Simulation summary

When petedunnite (ZnCaSi2O6) (C2/c) is calculated with G₀W₀@r²SCAN, the lowest direct QP gap from one-shot GW starting from r2SCAN is 7.57 eV and the minimum direct gap minus fundamental gap from G0W0 on top of r2SCAN is 0.22 eV.

When monoclinic Ag4K2Se3 (C2/m) (start: r²SCAN) is calculated with G₀W₀@r²SCAN, the lowest direct QP gap from one-shot GW starting from r2SCAN is 0.75 eV and the minimum direct gap minus fundamental gap from G0W0 on top of r2SCAN is 0.00 eV.

Measurements on MgSiAs2 (I-42d) find a band gap of 1.83 eV. We ran G₀W₀@r²SCAN on monoclinic MgSiAs2 (magnesium silicon arsenide) (P21) (start: r²SCAN) and found that its lowest direct QP gap from one-shot GW starting from r2SCAN is 2.09 eV and its minimum direct gap minus fundamental gap from G0W0 on top of r2SCAN is 0.00 eV.

When Cs2ZnSn (Cmcm) (start: r²SCAN) is calculated with G₀W₀@r²SCAN, the lowest direct QP gap from one-shot GW starting from r2SCAN is 1.30 eV and the minimum direct gap minus fundamental gap from G0W0 on top of r2SCAN is 0.00 eV.